Simulation summary

Compound, Space group, Case, Functional, Remark, Result, observed
LiYSn, P-62m, -, r2SCAN, -, ΔHf -0.76 eV per atom, -
tetragonal KMn2Cl6, "I-42m, #121", -, r2SCAN+U, -, magnetic moment per atom 1.00 Bohr magnetons per atom, -
orthorhombic Ca4SeS3, "Cmmm, #65", -, r2SCAN+rVV10, -, magnetic moment per atom 0.00 Bohr magnetons per atom, -
monoclinic BiCdO2Cl, "P2_1/m, #11", -, HSE06, -, volume per atom 19.6 A^3/atom, "volume = 18.65 Å³/atom (293 K, diffraction)"
tetragonal CuInGeSe4, "I-4, #82", -, HSE06+D3, -, ΔHf -0.45 eV per atom, -
CuMnGaO4, C2/c, -, r2SCAN, -, ΔHf -1.68 eV per atom, -
rhombohedral CdZnTe2, "R3m, #160", -, r2SCAN+D3, -, volume per atom 31.3 A^3/atom, -
ThMn2Ge2, I4/mmm, "double counting: fixed, kelvin: 600", PBEsol+DMFT at 600 K with a fixed double counting, -, "minimum of the magnetic-ion character at the VBM and at the CBM (DMFT, 0 if gapless or if the gap is set by a wide band) 0.0 %", -
cubic cesium auride oxide, "Pm-3m, #221", -, r2SCANh, -, ΔHf -0.76 eV per atom, -
orthorhombic LiSi4C2N3, "Cmc2_1, #36", -, r2SCAN, -, ΔHf -0.88 eV per atom, -
monoclinic YAuCl6, "C2, #5", -, r2SCAN+rVV10, -, ΔHf -1.50 eV per atom, -
ThCr2Si2-type SrPd2Sb2, -, -, r2SCAN+rVV10, -, D_calc 7.71 g/cm^3; energy relative to competing phases 15 meV/atom; cohesive energy 4.10 eV per atom; total density of states (TDOS) at EF 0.35 per eV per atom, -
inverse spinel nickel aluminum oxide, "Imma, #74", -, r2SCAN+rVV10, -, volume per atom 9.2 A^3/atom, -
rhombohedral molybdenum(IV) sulfide, -, -, r2SCAN+rVV10, -, computed Eg (freestanding monolayer) 1.74 eV, -
EuHgSn, P63mc, -, r2SCAN, -, ΔHf -0.65 eV per atom, -
hexagonal Cs3Ag2SnAs3, "P-62m, #189", -, r2SCAN+rVV10, -, D_calc 5.35 g/cm^3; energy relative to competing phases 67 meV/atom; cohesive energy 2.78 eV per atom, -
trigonal Ag2TeCl6, "P-31m, #162", -, r2SCAN+rVV10, -, computed E_gap 1.75 eV, -
hexagonal Ca3Tm, "P6_3/mmc, #194", -, PBE, 4f moments left out, magnetic moment per atom 0.00 Bohr magnetons per atom, -
rhombohedral AgI3, "R-3m, #166", -, HSE06, -, computed E_gap 0.74 eV, -
CsMnAuSe2, Cmme, -, r2SCAN+rVV10, -, magnetic moment per atom 0.00 Bohr magnetons per atom, -
tetragonal BaMnPdAs2, "P4/mmm, #123", -, r2SCAN, -, maximum local magnetic moment 3.99 μB; net magnetization 0.00 T; unsigned degree of spin polarisation at EF 0.0 %; energy of the lowest non-ferromagnetic order relative to the ferromagnetic state -392 meV per magnetic atom, -
monoclinic Rb2AgFeCl6, "C2/m, #12", -, r2SCAN+U+rVV10, -, magnetic moment per atom 0.00 Bohr magnetons per atom, -
Ba2MgOsO6, Fm-3m, -, r2SCAN, -, volume per atom 13.2 A^3/atom, -
trigonal CrVAs2O6, "P-31c, #163", -, r2SCAN+rVV10, -, volume per atom 13.0 A^3/atom, -